First-principles data

As measured, Co2MnSi (Fm-3m) has a formation enthalpy of -169 kJ/mol (at 298 K, by direct synthesis calorimetry). Within vdW-DF2, Heusler Co2MnSi in Fm-3m is found to have an E_f of -0.25 eV per atom.
Ca3Ga3TaSi2O14 in P321 was studied in r2SCAN, where its E_f equals -2.91 eV per atom.